Compound  Space group  System  Functional  Volume [Å³/atom]  measured
K2InH5  P4/mmm  -  PET-MAD-S 1.6+D3(BJ) (machine-learned potential)  17.2  -
Cs2TiF4Cl2  C2/m  pressure: 1 GPa  r²SCAN  22.2  -
AlSeH  P1  -  r2SCAN+D3(BJ)  21.4  -
TiCu2Al2  I4/mmm  -  PBEsol  13.9  -
La2Ni3Ga  P-6m2  -  PBEsol  19.5  -
ordered Ba0.5Sr0.5Te  R-3m  -  MACE-MPA-0 (machine-learned potential)  41.0  -
wurtzite InSb  P63mc  -  PET-OMAD-S (machine-learned potential)  34.6  InSb (F-43m): volume = 33.85 Å³/atom (diffraction)
TaMoRhPt  Pmmm  -  r2SCAN+rVV10  15.3  -
ordered Hf0.25Zr0.75Cl2  R3m  -  rVV10  21.7  -
ScBiO3  Cc  -3% biaxial strain in the (001) plane  PBEsol  12.9  unstrained ScBiO3 (C2): volume = 13.73 Å³/atom (diffraction)
NbMo4Si  Amm2  +2% uniaxial deformation along [001]  PET-OMat-S (machine-learned potential)  15.7  -
HgTe  F-43m  at 4 GPa  BLYP  35.6  HgTe (F-43m) at ambient pressure: volume = 33.85 Å³/atom (diffraction)
BaZrPt  P4/nmm  -  MACE-MPA-0 (machine-learned potential)  30.0  -
SnGeO4  P21212  -  PET-OMat-S (machine-learned potential)  10.9  -
AgTe2S  Cm  -  vdW-DF3-opt2  25.5  -
Zr3MoRu2Si3  Amm2  -  optB86b-vdW  16.1  -
BaAuSn2Ge  I4mm  -  PBEsol  25.6  -
CuAlBi  P63mc  -  r²SCAN  21.5  -
IrAuIn2  Pmmm  -  r2SCAN+SOC  18.2  -
SrSc2ZrO6  P-3m1  -  r²SCAN  13.7  -
CrRh  Pmma  -  SevenNet-l3i5 (machine-learned potential)  13.1  -
PtNiSe4  P2/m  -  vdW-DF-cx  18.8  -
Mo6IrAl  Pm-3  -  OFR2  15.1  -
Pb4Hg2S3Se3  C2/m  -  MACE-MPA-0 (machine-learned potential)  26.7  -